Within HSE06@PBE, ordered Mg$_{0.5}$Cd$_{0.5}$Se (R3m, no. 160) is found to have a theoretical electronic band gap of 2.19 eV.

InBSbP (P3m1, no. 156) was studied in r²SCAN, where its theoretical electronic band gap equals 0.00 eV.

CuIn (P4/nmm, no. 129) (cell parameters taken from TiCu) was studied in GGA-PBEsol, where its theoretical electronic band gap equals 0.00 eV.

rhombohedral K4ZnAs2 (#166) (at 1.5 gigapascals) was studied in HSE06@PBE, where its theoretical electronic band gap equals 1.53 eV.

PbBa$_3$Se$_4$ (Pm$\bar{3}$m, no. 221) was studied in HSE, where its theoretical electronic band gap equals 2.12 eV.

AlInPAs (Pmm2, no. 25) (ε$_{biax}$ = -1% in the (001) plane) was studied in r2SCAN+D4, where its theoretical electronic band gap equals 1.38 eV.

AlBNP (P3m1, no. 156) was studied in GW (G0W0@PBE), where its theoretical electronic band gap equals 2.11 eV.

Experimentally, ZnO (phase not stated) has a band gap of 3.35 eV (bulk, listed as optical band gap). B1 zinc(II) oxide was studied in PBE0@PBE, where its theoretical electronic band gap equals 3.43 eV.

As measured, NaCl (rock-salt, Fm-3m) at ambient pressure has a band gap of 8.5 eV (approximate). Within GW (G0W0@PBE), rock salt NaCl (external pressure of 6 GPa) is found to have a theoretical electronic band gap of 8.76 eV.

ScGaN2 (P3m1) (+2% biaxial strain in the (0001) plane, other dimensions held) was studied in GGA-PBE, where its theoretical electronic band gap equals 1.91 eV.

Experimentally, unstrained CaO (NaCl type, Fm-3m) has a band gap of 7.0 eV (approximate value). Within LDA, rock-salt CaO (Fm-3m) (+3% uniaxial strain along [001]) is found to have a theoretical electronic band gap of 3.42 eV.

As measured, BaSe (Fm-3m) at ambient pressure has a band gap of 3.7 eV. Within HSE06@PBE, B1 barium selenide (external pressure of 3 GPa) is found to have a theoretical electronic band gap of 2.57 eV.

Within HSE06@PBE, BGaP2 (P-4m2) is found to have a theoretical electronic band gap of 1.09 eV.

Experiment gives unstrained Pt (Fm-3m) a band gap of 0 eV (a metal, no gap). Pt (Fm-3m) (+1.2% shear strain between [110] and [001]) was studied in BLYP, where its theoretical electronic band gap equals 0.00 eV.

In the lab, GaAlO3 (alloy, R-3c) shows a band gap of 6.45 eV (film, XPS energy-loss onset). GaAlO3 (R3m) (+0.5% biaxial strain in the (0001) plane) was studied in LDA, where its theoretical electronic band gap equals 1.90 eV.

Experimentally, unstrained Ga2Pt (CaF2 type, Fm-3m) has a band gap of 0 eV (a metal, no gap). Within PBE+SOC, fluorite-type Ga$_2$Pt (shear strain of +2.25% between the [110] and [001] directions) is found to have a theoretical electronic band gap of 0.00 eV.